crystal & space group & system & functional & remark & result & experimental value \\
\hline
Sr2SbTaO6 & R-3 & at 6 GPa & GGA-PBEsol & - & theoretical band gap 1.28 eV & - \\
TlY$_3$ & Pm$\bar{3}$m & (111) biaxial strain, ε = -1.5% & GGA-PBEsol & - & lowest optical phonon at the zone centre (negative if imaginary) 85.20 cm⁻¹ & - \\
ordered GaP$_{0.5}$As$_{0.5}$ & Cm & (010) biaxial strain, ε = +2% & HSE & - & theoretical smallest direct gap 1.619 eV & GaP0.5As0.5 (alloy, F-43m): smallest direct gap 2.04 eV (polycrystal, 1e+17 carriers per cm³, 300 K, electroreflectance) \\
AlCuW & Imma & - & EAM (force field) & - & volume 14.6 Å³/atom & - \\
Co3Al4 & I4/mmm & +1.5% biaxial strain in the (001) plane & OFR2 & - & density of states within about 0.2 eV of the Fermi level 0.408 states/eV per atom; spin polarisation near the Fermi level 0.90 %; largest spin moment on one atom 1.141 μB & - \\
Mn5B2Ga & I4/mcm & - & SevenNet-0 (machine-learned potential) & without LO-TO splitting & highest zone-center phonon frequency 598 cm-1 & - \\
ordered Mg$_{0.4}$Hg$_{0.6}$S$_{0.8}$Se$_{0.2}$ & Imm2 & - & PBEsol+D3(BJ) & doubtful: it includes the strain energy of another functional's geometry & formation energy -0.67 eV/atom & - \\
CdGeLi$_2$S$_3$Se & Cm & - & GGA-PBEsol & - & volume 21.5 Å³/atom & - \\
CoNi & Pm$\bar{3}$m & - & GGA-PBEsol & - & volume 10.5 Å³/atom & - \\
AlB2-type PuB2 & P6/mmm & +1% uniaxial strain along [0001] & DFT-LDA & not the ground state & volume 10.6 Å³/atom & unstrained PuB2 (P6/mmm): volume 11.38 Å³/atom (diffraction) \\
TiNb3P4 & Pmm2 & - & GGA-PBEsol & - & density of states within about 0.2 eV of the Fermi level 0.545 states/eV per atom; shear modulus (Hill average) 97.38 GPa; Young's modulus (Hill average) 246.0 GPa; Poisson's ratio (Hill average) 0.263; longitudinal speed of sound in a polycrystal 6.915 km/s; transverse speed of sound in a polycrystal 3.920 km/s & - \\
InAlTe2 & I4/mcm & - & r²SCAN & without LO-TO splitting & highest zone-center phonon frequency 345 cm-1 & - \\